DFT results

According to PBEsol, hexagonal MoSn2 (P6_222) (+1.6% biaxial strain in the (0001) plane) has a strain perpendicular to the (0001) plane of -0.979 %.

At the PBEsol level, tetragonal PdO (P4_2/mmc) shows a bulk modulus K of 184 GPa.

According to PBE, BC8 Ge (at 2.5 GPa) has an a of 6.963 Å, a ρ of 5.715 g/cm³ and a mean nearest-neighbor separation of 2.464 Å. Measurements on Ge (Ia-3) at ambient pressure find a = 6.932 Å. Measurements on Ge (δ, cubic, Ia-3) find a density of 5846 kg/m³ (metastable, decompressed from high pressure).

According to r2SCAN, tetragonal Ge3Si7 (I-4m2) has an orientationally averaged effective hole mass (harmonic average) of 0.192 m_e.

According to PBE, hexagonal Ni2SeS (P-6m2) (remark: without LO-TO splitting) has a maximum zone-center phonon frequency (no LO-TO splitting) of 222 cm⁻¹.

At the PBE level, tetragonal Cu3Al (P4/mmm) (-4.5% uniaxial strain along [001], other dimensions held) shows a wavenumber of the lowest-lying optical phonon at the Brillouin zone centre (negative if imaginary) of 163.4 cm⁻¹.

At the CHGNet 0.3.0+D3(BJ) (machine-learned potential) level, orthorhombic In5Sc3N8 (Cmm2) (+1.5% biaxial strain in the (010) plane, other dimensions held) shows a total energy per atom referenced to zero strain of 5.157 meV per atom and an average in-plane stress (tensile positive) of 3.503 GPa.

According to WC, rhombohedral In4P2NSb (R3m) (+1% biaxial strain in the (0001) plane) has an atomic volume of 25.6 Å3/atom.

At the PBEsol level, rhombohedral MgMnC2O6 (R-3) shows an atomic volume of 9.7 Å3/atom.

According to PET-OMAD-S+D3(BJ) (machine-learned potential), monoclinic AsPTe3 (C2/m) (remark: without LO-TO splitting) has a maximum zone-center phonon frequency (no LO-TO splitting) of 271 cm⁻¹.

According to PBE, rock-salt NiO (remark: not the ground state; doubtful; without LO-TO splitting) has a maximum zone-center phonon frequency (no LO-TO splitting) of 130 cm⁻¹. As measured, it has a highest zone-centre phonon of 399 cm⁻¹ (at room temperature, by infrared reflectivity, on a single crystal).

At the PBE level, orthorhombic Zr2W3Ti3Si8 (Pmm2) (+1.5% uniaxial strain along [001], other dimensions held) shows a calculated band gap of 0.00 eV.

At the PBE+U+D3 level, HgBiO2 (P4mm) shows a DOS within ~0.2 eV of E_F of 0.993 states/eV per atom and a mean carrier speed at the Fermi energy of 1.630 10⁵ m/s.

According to LDA, CrSi2 (P6422) has a calculated band gap of 0.31 eV. Experimentally, it has a band gap of 0.4 eV (hexagonal C40, quoted from earlier experiments).

At the LDA+U level, cubic Cu2O (Pn-3m) (-0.75% uniaxial strain along [001]) shows a total energy per atom referenced to zero strain of 0.019 meV per atom and an axial stress under uniaxial loading (tensile positive) of -0.082 GPa.

According to PET-OMAD-S (machine-learned potential), monoclinic SnSi3C2Ge2 (Cm) (+0.5% biaxial strain in the (010) plane) has an atomic volume of 15.9 Å3/atom.

According to HSE06@PBE, orthorhombic SnGe3O8 (Immm) (+0.8% uniaxial strain along [010]) has a calculated minimum direct band gap of 2.953 eV.

At the LDA level, monoclinic ZrO2 (+1.5% biaxial strain in the (001) plane) (remark: doubtful) shows a CBM effective mass of 1.44 m_e.

At the r2SCAN level, TiNbCuAl5 (P4/mmm) (-2% biaxial strain in the (001) plane) shows a strain perpendicular to the (001) plane of 1.107 %.

According to PET-MAD-S 1.6 (machine-learned potential), low quartz (SiO2) (-2% biaxial strain in the (0001) plane) has a wavenumber of the lowest-lying optical phonon at the Brillouin zone centre (negative if imaginary) of 133.2 cm⁻¹.

At the RPBE level, trigonal Lu2ScZn9 (P-3m1) shows a wavenumber of the lowest-lying optical phonon at the Brillouin zone centre (negative if imaginary) of 47.97 cm⁻¹.

According to PBEsol, wurtzite GaN (P63mc) has an a of 3.183 Å, a c-axis lattice parameter of 5.186 Å, a ρ of 6.112 g/cm³, a mean nearest-neighbor separation of 1.946 Å, a smallest first-neighbour distance of gallium of 1.946 Å and a maximum first-shell bond length around gallium of 1.953 Å. In the lab, GaN (P63mc) shows a = 3.189, c = 5.186 Å (wurtzite, single crystal, 5e+19 carriers per cm³, 298 K, high-pressure grown platelets) and a density of 6.095 g/cm³.

At the PBEsol level, tetragonal AlPO4 (P-42_1m) shows a calculated band gap of 3.60 eV. Experimentally, AlPO4 (phase not stated) has an optical gap of 8.1 eV.

According to HSE06@PBE, monoclinic SiC (Cm) has a calculated band gap of 1.58 eV. When SiC (α, P63mc) is measured, the band gap is 3.03 eV.